Simulation summary

CuMg4O5 [C2, #5] was studied in r2SCAN+U, where its largest atomic moment equals 0.66 μB, its magnetisation equals 0.00 T and its lead of parallel spins over the best other order equals -23 meV per magnetic atom.
CoNi3 [P63/mmc, #194] was studied in r²SCAN, where its largest atomic moment equals 2.08 μB, its magnetisation equals 1.15 T, its size of the spin polarisation at Fermi level equals 78 % and its lead of parallel spins over the best other order equals 70 meV per magnetic atom. In experiments on CoNi3 (alloy, Fm-3m), the saturation moment per atom is 0.9625 μB (magnetic induction). In experiments on CoNi3 (Fm-3m), the ordered moment is 1.9 μB (for Co, neutron diffraction).
La3NdNi2Ti2O12 [P-1, #2] was studied in r2SCAN+U (remark: 4f moments left out), where its largest atomic moment equals 1.66 μB, its magnetisation equals 0.00 T and its lead of parallel spins over the best other order equals -56 meV per magnetic atom.
CrFeAl4 [Cmmm, #65] was studied in revTPSS (remark: the magnetic order is undecided), where its largest atomic moment equals 1.78 μB, its magnetisation equals 0.29 T and its size of the spin polarisation at Fermi level equals 100 %.
Within r²SCAN, Na2MnO2 [Immm, #71] is found to have a largest atomic moment of 2.66 μB, a magnetisation of 0.00 T and a lead of parallel spins over the best other order of -68.6 meV per magnetic atom.
Within r²SCAN, TiNbMn2Ni4Sb4 [I-4, #82] is found to have a largest atomic moment of 4.12 μB, a magnetisation of 0.54 T, a size of the spin polarisation at Fermi level of 15 % and a lead of parallel spins over the best other order of 16 meV per magnetic atom.
ScCrBC [P63mc, #186] was studied in r²SCAN, where its largest atomic moment equals 0.63 μB, its magnetisation equals 0.00 T, its size of the spin polarisation at Fermi level equals 0.00 % and its lead of parallel spins over the best other order equals -9 meV per magnetic atom.
Within r²SCAN, MnGa2Sn [P21/c, #14] is found to have a largest atomic moment of 2.45 μB, a magnetisation of 0.00 T, a size of the spin polarisation at Fermi level of 0.00 % and a lead of parallel spins over the best other order of -163 meV per magnetic atom.
Within r2SCAN+U, NiWB2O7 [P1] (remark: the magnetic order is undecided) is found to have a largest atomic moment of 1.70 μB, a magnetisation of 0.23 T and a lead of parallel spins over the best other order of 0.0 meV per magnetic atom.
Within r²SCAN, α-NiS [P63/mmc, #194] is found to have a largest atomic moment of 1.21 μB, a magnetisation of 0.00 T and a lead of parallel spins over the best other order of -272 meV per magnetic atom. Measurements on it find an ordered moment of 1.7 μB (nickel arsenide structure, for Ni, low-temperature antiferromagnetic phase).
Within r²SCAN, Ca2HfTaO6 [P21/c, #14] is found to have a largest atomic moment of 0.26 μB, a magnetisation of 0.00 T, a size of the spin polarisation at Fermi level of 0.00 % and a lead of parallel spins over the best other order of -16 meV per magnetic atom.
Within r2SCAN+U, Ca3Mn2W2O12 [P1, #1] is found to have a largest atomic moment of 3.28 μB, a magnetisation of 0.00 T and a lead of parallel spins over the best other order of -9 meV per magnetic atom.
Be18Al3CrO24 [P-31m, #162] was studied in r2SCAN+U (remark: the magnetic order is undecided), where its largest atomic moment equals 2.49 μB, its magnetisation equals 0.10 T and its lead of parallel spins over the best other order equals -1 meV per magnetic atom.
Mn5SiB2 [I4/mcm, #140] was studied in r²SCAN, where its largest atomic moment equals 2.39 μB, its magnetisation equals 1.39 T, its size of the spin polarisation at Fermi level equals 44 % and its lead of parallel spins over the best other order equals 56 meV per magnetic atom. In the lab, it shows a saturation moment per atom of 0.7662 μB (polycrystal, 5 K, SQUID magnetometry).
Mg2Mn(CN2)3 [C2/m, #12] was studied in r²SCAN, where its largest atomic moment equals 4.20 μB, its magnetisation equals 0.00 T and its lead of parallel spins over the best other order equals -24 meV per magnetic atom.
MnGa2Al2 [Pn-3m] was studied in r²SCAN, where its largest atomic moment equals 1.90 μB, its magnetisation equals 0.00 T, its size of the spin polarisation at Fermi level equals 0.00 % and its lead of parallel spins over the best other order equals -155 meV per magnetic atom.